First-principles data

monoclinic Al-W compound AlW7 (space group P2/m) / PET-MAD-S 1.6 (machine-learned potential) / mean atomic volume: 15.8 Å³/atom
monoclinic tungsten vanadium oxide (WVO4) (space group P21/c), -0.8% biaxial strain in the (010) plane / PET-OMat-S (machine-learned potential) / mean atomic volume: 11.5 Å³/atom
titanium nitride (TiN) / DFT (PBEsol) / mean atomic volume: 9.4 Å³/atom; vs measured: volume = 9.49 Å³/atom (diffraction)
trigonal scandium copper gallium oxide (ScCu2GaO4) (space group P-3m1) / SevenNet-l3i5 (machine-learned potential) / mean atomic volume: 12.2 Å³/atom
trigonal Sn2PtS5Se (space group P3m1) / rev-vdW-DF2 / mean atomic volume: 21.9 Å³/atom
tetragonal hafnium cobalt nickel silicide (HfCoNiSi2) (space group I-4m2) / DFT (PBEsol) / mean atomic volume: 13.1 Å³/atom
tetragonal Ga2NP (space group P4/mmm) / PET-MAD-S 1.6 (machine-learned potential) / mean atomic volume: 13.3 Å³/atom
rock-salt InSb (space group Fm-3m) / r2SCAN meta-GGA / mean atomic volume: 28.0 Å³/atom; vs measured: InSb (F-43m): volume = 33.85 Å³/atom (diffraction)
SrCaNi5Zn5 (space group Cmm2), +3% uniaxial strain along [100] / MACE-MPA-0 (machine-learned potential) / mean atomic volume: 16.2 Å³/atom
ZrAl3-type Pd3Tl (space group I4/mmm), +1.5% biaxial strain in the (110) plane / MS2 / mean atomic volume: 16.4 Å³/atom
rhombohedral gallium phosphide (GaP) (space group R-3m), -0.5% biaxial strain in the (11-20) plane / DFT (PBEsol) / mean atomic volume: 20.0 Å³/atom; vs measured: unstrained GaP (F-43m): volume = 20.24 Å³/atom (diffraction)
trigonal Al6PAs5 (space group P3m1) / r2SCAN meta-GGA / mean atomic volume: 22.5 Å³/atom
orthorhombic barium titanium lead oxide (Ba3Ti2PbO9) (space group Cmmm) / RPBE / mean atomic volume: 14.6 Å³/atom
Li2TiO3 (space group C2/c), -1.6% biaxial strain in the (001) plane / DFT (PBE) / mean atomic volume: 8.6 Å³/atom
orthorhombic tungsten molybdenum oxide (W2MoO9) (space group Cmmm), -1.5% uniaxial strain along [001] / SevenNet-0 (machine-learned potential) / mean atomic volume: 14.2 Å³/atom
InGaAl2Sb4 (space group Pmm2), at 4 GPa / DFT (PBEsol) / mean atomic volume: 28.4 Å³/atom
monoclinic calcium bismuth tantalum oxide (Ca2BiTaO6) (space group P21/c), at 16 GPa / SevenNet-l3i5 (machine-learned potential) / mean atomic volume: 12.6 Å³/atom
FeSi-type AuBe / PET-MAD-S 1.6 (machine-learned potential) / mean atomic volume: 13.0 Å³/atom; vs measured: volume = 12.71 Å³/atom (diffraction)
orthorhombic hafnium zirconium niobium oxide (Hf2ZrNbO8) (space group Pmm2) / DFT (PBEsol) / mean atomic volume: 10.8 Å³/atom
monoclinic ordered Ta0.5Nb0.5Sb (space group Cm) / PET-OMAD-S (machine-learned potential) / mean atomic volume: 20.7 Å³/atom
NaNO2 (space group Imm2), +0.8% uniaxial strain along [001] / BLYP+D3(BJ) / mean atomic volume: 12.9 Å³/atom; vs measured: unstrained NaNO2 (Imm2): volume = 13.83 Å³/atom (diffraction)
rhombohedral LiF2H (space group R-3m), +2% biaxial strain in the (0001) plane / revPBE+D3(BJ) / mean atomic volume: 9.2 Å³/atom
cubic sodium silver oxide (Na3AgO) (space group Pm-3m), -1.6% biaxial strain in the (001) plane / DFT (PBEsol) / mean atomic volume: 19.1 Å³/atom
tetragonal tantalum zirconium carbide (TaZrC2) (space group P4/mmm) / DFT (PBE) / mean atomic volume: 12.0 Å³/atom